First-principles data

1. LaSb3Se6 [No. 11]: HSEsol calculated VBM–CBM gap 1.12 eV
2. BiCrO3 [Pnma]: r²SCAN+U+rVV10 calculated VBM–CBM gap 2.42 eV; vs observed: BiCrO3 (monoclinic distorted perovskite, C2/c): band gap 1.4 eV (powder, soft X-ray emission and absorption)